Task: estimate the evGW0 result for cubic ordered Mg₀.₂₅Zn₀.₇₅O [Pm3̄m].
Answer: calculated band gap 3.9 eV
Experiment gives Mg0.25Zn0.75O (alloy, P63mc) a band gap of 3.83 eV (film, optical absorption).

Task: estimate the r2SCAN result for tetragonal RbHTe [P4mm].
Answer: net moment 0.0 μB per atom

Task: estimate the phonons alone in r2SCAN, at 300 K result for perovskite PdCaH₃ [Pm3̄m].
Answer: mean free path of electrons at 300 K in r2SCAN 41.1 nm

Q: What does r2SCAN, of the electrons alone, at long wavelengths give for orthorhombic ThBaO₃ [Pnma]?
A: The refractive index is 2.000 and the birefringence is 0.023.

Task: estimate the r2SCAN result for orthorhombic ThSiS [Imm2].
Answer: density 7.33 g/cm³, cohesive energy 6.03 eV/atom and states at Fermi level 0.093 per eV per atom
Experiment gives ThSiS (tetragonal, P4/nmm) a density of 7.42 g/cm³ (powder, calculated from X-ray cell).

Q: What does PBEsol with the coupling to phonons give for Hf2BTe [P63/mmc]?
A: The Sommerfeld coefficient γ is 7.27 mJ/(mol K²).

Task: estimate the r2SCAN result for LaCeTaO6 [P321].
Answer: largest longitudinal piezoelectric stress coefficient 0.74 C/m², largest transverse coefficient e31,f of a clamped film 1.58 C/m² and hydrostatic piezoelectric coefficient 0.0 pC/N

Task: estimate the r2SCAN result for cubic Hg₂DyPm [Fm3̄m].
Answer: density 11.23 g/cm³, energy above competing phases 7 meV/atom and states at Fermi level 1.03 per eV per atom